Simulation summary

With PET-OMat-S (machine-learned potential), we obtain for a (110)-oriented surface of WGeSi (I4mm) (11.5 Å thick film) a γ$_{surf}$ of 1.70 J/m2.
With PET-MAD-S 1.6+D3(BJ) (machine-learned potential), we obtain for InGaS$_{2}$ (P6$_{3}$mc) a bulk modulus B of 35 GPa.
With PET-MAD-S 1.6 (machine-learned potential), we obtain for ZrTi$_{2}$N$_{3}$ (Immm) a Hill shear modulus of 142.9 GPa, an aggregate Young's modulus Y (VRH) of 357.7 GPa, a VRH Poisson's ratio of 0.251, a polycrystalline P-wave velocity of 8.434 km/s, a transverse wave speed c$_{T}$ in a polycrystalline solid of 4.862 km/s and an elastic Debye temperature θ$_{D}$ of 734.5 K.
As measured, GaTe (C2/m) has a volume of 29.94 Å³/atom (diffraction). Calculations on monoclinic GaTe with MACE-MPA-0+D3(BJ) (machine-learned potential) yield a volume per atom of 29.3 Å³/atom.
Calculations on HfZr3O8 (I-42m) with PBEsol yield an ε$_{s}$ of 51.9.
With LDA, we obtain for a sheet of Zr$_{2}$N$_{2}$ClBr (R3m) (2-layer-thick film) (remark: doubtful) a VBM depth below vacuum of 5.96 eV.
Calculations on a (10$\bar{1}$1)-oriented surface of Gd$_{2}$O$_{2}$Se (P$\bar{3}$m1) (9.0 Å thick film) with SevenNet-0 (machine-learned potential) yield a γ$_{surf}$ of 1.16 J/m2.
In experiments on Al2O3 (phase not stated), the mean surface energy is 0.905 J/m² (polycrystal). Calculations on a (001)-oriented surface of theta-Al$_{2}$O$_{3}$ (5.5 Å thick film) with rigid-ion Morse (force field) yield a γ$_{surf}$ of 1.91 J/m2.
Calculations on Sn substituting for Al (11-fold site) in Pt2Al3 (P-3m1) (under -0.8% of biaxial strain in the (0001) plane, 1 in 27) with PBEsol yield a unit-cell edge length a of 4.174 Å, a c of 5.241 Å, a ⟨d⟩ from the doped site to its 11 NNs of 2.869 Å and a ΔV/V (per-atom volumes) of 0.589 %.
Calculations on Ag (Fm-3m) with r2SCAN yield a DOS within ~0.2 eV of E$_{F}$ of 0.258 states/eV per atom and a mean magnitude of the group velocity on the Fermi surface of 14.70 10⁵ m/s.
With PBE, we obtain for Hf$_{2}$Ga (I4/mcm) a DOS within ~0.4 eV of E$_{F}$ of 0.931 states/eV per atom.
Calculations on a sheet of BiSc$_{3}$Se$_{2}$Te$_{4}$ with PBE (remark: doubtful) yield an electron affinity of 4.97 eV.
Calculations on As substituting for Ge in zinc-blende SiGe (F-43m) (1 in 16) with r2SCAN (remark: doubtful) yield a total spin moment per cell of 0.283 μB and a max. atomic spin moment m$_{s}$ of 0.007 μB.
With revPBE+D3(BJ), we obtain for a (11$\bar{2}$0)-oriented surface of MgGeN$_{2}$ (P3m1) (6.4 Å thick film) a VBM depth below vacuum of 4.70 eV.
Calculations on a neutral Si vacancy (4-fold site) in Ge2SiN4 (R3m) (28-atom cell, from the pure elements) with MACE-MPA-0 (machine-learned potential) yield a ΔE$_{f}$ of 8.21 eV.
With SevenNet-0+D3(BJ) (machine-learned potential), we obtain for neutral $\mathrm{V_{O}}$ (next to 3 Pd) in Mg$_{2}$Pd$_{3}$O$_{8}$ (P6$_{3}$mc) (relative to the pure elements, supercell of 26 atoms) a ΔE$_{f}$ of 1.18 eV.
Calculations on a neutral N vacancy (site 5 of 6) in Ga5InN6 (P3m1) (48-atom cell) with PBE+D3 (remark: doubtful) yield a total spin moment per cell of 0.500 μB and a max. atomic spin moment m$_{s}$ of 0.091 μB.
Calculations on a (001) film of ZnP$_{2}$ (approx. thickness 14 Å, Sb instead of the outermost P) with PBE+D3(BJ) yield an electron affinity of 3.09 eV.
Calculations on a sheet of TiSSe (P3m1) (3-layer-thick film) with PBEsol yield a DOS within ~0.2 eV of E$_{F}$ of 0.247 states/eV per atom.
With PBEsol, we obtain for a (110) film of In (approx. thickness 10 Å, Ag instead of the outermost In) a work function of 4.26 eV.
Calculations on neutral $\mathrm{V_{Ag}}$ in Ag$_{2}$CdO$_{4}$ (I4$_{1}$/amd) (28 atoms per supercell) with PBE yield a max. atomic spin moment m$_{s}$ of 0.443 μB.
Calculations on W$_{2}$Mo$_{5}$ (C2/m) with EAM (force field) (remark: without LO-TO splitting) yield a highest optical phonon frequency at Γ of 265 cm-1.
With PBEsol, we obtain for ScGaZnO$_{4}$ (R3m) a unit-cell edge length a of 3.269 Å, a c of 25.46 Å, a density of 5.159 g/cm^3, a mean nearest-neighbour (NN) spacing of 1.962 Å and a separation of the closest pair of atoms of 1.888 Å.
Calculations on a (100)-oriented surface of PtNiGe$_{2}$ (Pmn2$_{1}$) (7.2 Å thick film) with PBEsol yield a DOS within ~0.4 eV of E$_{F}$ of 0.511 states/eV per atom.
Calculations on a (100)-oriented surface of KIn$_{2}$Ga$_{2}$ (I4/mmm) (4.6 Å thick film) with r2SCAN (remark: doubtful: it includes the strain energy of another functional's geometry) yield a γ$_{surf}$ of 0.50 J/m2.
In the lab, bulk InGaO3 (β-Ga2O3 type, C2/m) shows a band gap of 3.3 eV (approximate). With HSE06@PBE, we obtain for a (0001)-oriented surface of InGaO$_{3}$ (R$\bar{3}$) (18.8 Å thick film) a calculated smallest valence-to-conduction band gap at the same k-point of 3.265 eV.
Calculations on a (110)-oriented surface of tetragonal SiS$_{2}$ (13.3 Å thick film) with PBE0@PBE yield a calculated smallest valence-to-conduction band gap at the same k-point of 4.336 eV.
With PBE, we obtain for Ga substituting for Si (site 1 of 3) in Si3GeO8 (P1) (1 in 6) a unit-cell edge length a of 5.060 Å, a b of 7.200 Å, a c of 7.341 Å, a ⟨d⟩ from the doped site to its 4 NNs of 1.839 Å and a ΔV/V (per-atom volumes) of 2.332 %.
Calculations on RbAu$_{5}$ (P6/mmm) with rev-vdW-DF2 yield a calculated band gap of 0.00 eV.
Calculations on wurtzite AlP (P63mc) with PBEsol yield a volume per atom of 20.5 Å³/atom.
Calculations on $\mathrm{Tl_{Hg}}$ in MgHgSeTe (R3m) (doped with 14.3% thallium) with LAK (remark: doubtful) yield a total spin moment per cell of 0.926 μB.
Calculations on SnGeS2Se2 (C2/m) with LDA (remark: without LO-TO splitting) yield a highest optical phonon frequency at Γ of 330 cm-1.